Simulation summary

[GW (G0W0@PBE)] 1T-SnSSe, -0.5% biaxial strain in the (0001) plane: computed VBM–CBM gap = 1.33 eV [measured: SnSSe (alloy, P-3m1): band gap = 1.59 eV (nanostructure, diffuse reflectance)]
[HSE06@PBE] PbSrZr₂O₆ (P4/mmm): computed VBM–CBM gap = 4.45 eV
[DFT (PBE)] half-Heusler TiCoSb, -1.2% biaxial strain in the (111) plane: computed VBM–CBM gap = 1.01 eV
[PBE0] CdIn₂Se₄ (P4̄2m), -2.4% uniaxial strain along [100]: computed VBM–CBM gap = 2.46 eV [measured: unstrained CdIn2Se4 (P-42m): band gap = 1.55 eV (photocurrent spectral response in a photoelectrochemical cell)]
[HSE06+D4] SrAuAs (P6₃/mmc), +3% biaxial strain in the (10-10) plane, other dimensions held (remark: doubtful: the step to a band edge, which was taken from another method's bands, may not hold here): computed VBM–CBM gap = 0.00 eV
[hybrid DFT (HSE06)] marcasite-type FeSe2 (Pnnm), -1.5% uniaxial strain along [001] (remark: doubtful): computed VBM–CBM gap = 1.51 eV [measured: unstrained FeSe2 (Pnnm): band gap = 0.9 eV]
[HSE06@PBE] Ga₄TeSeS₂ (P3m1), -0.8% biaxial strain in the (0001) plane: computed VBM–CBM gap = 1.04 eV
[hybrid DFT (HSE06)] InCl (Cmcm): computed VBM–CBM gap = 1.24 eV
[DFT (PBEsol)] InGaAl₄P₆ (C222), +1.5% uniaxial strain along [010], other dimensions held: computed VBM–CBM gap = 1.46 eV
[PBE0] willemite-II Si3N4 (I-43d): computed VBM–CBM gap = 6.28 eV [measured: Si3N4 (amorphous): band gap = 5.0 eV (stoichiometric)]
[GW (G0W0@PBE)] Tl₂Ga₂SeTe₃ (Fmm2) (remark: doubtful: the k-points may have missed a band edge, or a crossing of bands): computed VBM–CBM gap = 0.80 eV
[GW (G0W0@LDA)] cristobalite-type BPO₄: computed VBM–CBM gap = 10.34 eV